DFT results

[HSE06] monoclinic Cs2Sn2STe2 in C2/m: computed band gap = 0.79 eV
[LAK] HfTi5Ga2O2 in Amm2: computed band gap = 0.00 eV
[PBEsol] orthorhombic KTlAu2I4 in I222, ε_biax = -2.4% in the (010) plane: computed band gap = 1.87 eV
[HSE06] tetragonal HfPdAgAl in P-42m: computed band gap = 0.00 eV
[GW (G0W0@r2SCAN)] orthorhombic PbPtO3 in Cmcm: computed band gap = 1.22 eV
[evGW@r2SCAN] Ag2ScAlS2Te2 in C2, on the lattice of Ag2AlGaS2Te2: computed band gap = 2.47 eV
[HSE06] monoclinic Na2GaI3 in C2/m, atomic ordering with Immm symmetry: computed band gap = 3.31 eV
[HSE06] monoclinic TiVS3Se in Pm: computed band gap = 0.00 eV
[r2SCAN] tetragonal La5CoSn in P4/mmm, ε_biax = -3.6% in the (001) plane: computed band gap = 0.00 eV
[HSE06+D3(BJ)] triclinic C30H32N2O2 in P-1, pressure: 2 GPa (remark: doubtful: the cell isn't fully relaxed): computed band gap = 1.36 eV
[LDA] monoclinic C8H4N2S2 in P21/c, pressure: 6 GPa: computed band gap = 2.42 eV
[PBEsol] monoclinic La2Ag2Cu in C2/m: computed band gap = 0.00 eV
[LDA] orthorhombic NiAg8In5 in Amm2, pressure: 20 GPa: computed band gap = 0.00 eV
[HSEsol] Co6Mg3Al2Si in Immm, at 1.5 GPa: computed band gap = 0.00 eV
[GW (G0W0@r2SCAN)] hexagonal Pb3Si3N8 in P-6, ε_biax = +1.6% in the (0001) plane: computed band gap = 0.87 eV
[SCAN] monoclinic Y2ZnHfO6 in C2/m: computed band gap = 4.22 eV
[r2SCAN] monoclinic ordered Cs0.75Na0.25O2 in C2/m: computed band gap = 0.00 eV
[r2SCAN] stannite-type Cu2ZnGeSe4, +2% equibiaxial strain in (100), other strain components zero: computed band gap = 0.00 eV [measured: unstrained Cu2ZnGeSe4 (tetragonal): band gap 1.63 eV]
[HSE06] monoclinic CsScH2P2O8 in P21/c, +1.5% [100] uniaxial strain: computed band gap = 7.09 eV
[LDA] monoclinic CuSeF in C2/m: computed band gap = 0.00 eV
[HSE06+D3] hexagonal Kr in P63/mmc: computed band gap = 8.65 eV [measured: Kr (Fm-3m): band gap 11.6 eV (exciton series limit in absorption and reflection)]
[HSE06] trigonal PtAuBi2 in P-3m1: computed band gap = 0.00 eV
[MGGAC] tetragonal Y2Co5P2 in P4/mmm, ε_biax = +3% in the (001) plane: computed band gap = 0.00 eV
[LAK] trigonal MgHg3Se3Te in P3m1: computed band gap = 0.00 eV
[r2SCAN] tetragonal Pd7Al in I4/mmm: computed band gap = 0.00 eV
[TASK] tetragonal PuRh2Si2 in I4/mmm, ε_biax = +1% in the (100) plane (remark: not the ground state): computed band gap = 0.00 eV
[HSE06] orthorhombic Ge2N2O in Cmc21, -1.5% [100] uniaxial strain: computed band gap = 4.62 eV
[TASK] C4H8N3O4As in P1, on the lattice of C4H8N3O4P: computed band gap = 4.28 eV
[PBEsol] rhombohedral CsNa2P in R3m (remark: doubtful: the gap is so narrow that the bands may be crossed or inverted): computed band gap = 0.06 eV
[rev-vdW-DF2] triclinic GaSeTe in P1: computed band gap = 0.52 eV
[r2SCAN+SOC] double perovskite LiLa2TaO6: computed band gap = 4.46 eV
[MVS] rhombohedral Sc4NiPt2Pd in R-3m: computed band gap = 0.00 eV